Computed values

| Compound | Space group | Case | Functional | Computed band gap [eV] | observed |
|---|---|---|---|---|---|
| InGa3SeS3 | P3m1 | start: r²SCAN | GW (G0W0 from r²SCAN) | 2.18 | - |
| VSiN3 | Cc | - | evGW0 | 2.76 | - |
| NaMgSb | P4/nmm | - | DFT-r2SCAN | 1.50 | - |
| RbCaF3 | I4/mcm | - | DFT-HSE06 | 8.79 | RbCaF3 (Pm-3m): band gap 10.9 eV |
| KBeB2N3 | Cmcm | - | DFT-HSE06 | 2.91 | - |
| KLaSiSe4 | P21 | - | DFT-HSE06 | 2.99 | - |
| Ge2Sb2TeSe2S2 | P-3m1 | - | DFT-HSE06 | 1.00 | - |
| NaBaAlH6 | F-43m | - | GW (G0W0 from r²SCAN) | 5.07 | - |
| K5H2 | R-3m | - | r²SCAN+rVV10 | 0.00 | - |
| SrZnCl4 | I4_1/a | - | DFT-HSE06 | 6.06 | - |
| Cs2HgCl4 | Pnma | - | DFT-HSE06 | 4.23 | - |
| ZnInPO4 | Pna21 | - | DFT-HSE06 | 3.25 | - |
| Ta2O3BrCl3 | Cm | - | DFT-HSE06 | 3.56 | - |
| CuCrS2 | R3m | - | DFT-r2SCAN | 0.85 | CuCrS2 (R3m): band gap 0.83 eV (nanostructure, UV-vis-NIR absorption) |
| ScF3 | P6/mmm | - | DFT-r2SCAN | 6.99 | - |
| Ru3B4 | P6_3/mmc | - | DFT-r2SCAN | 0.00 | - |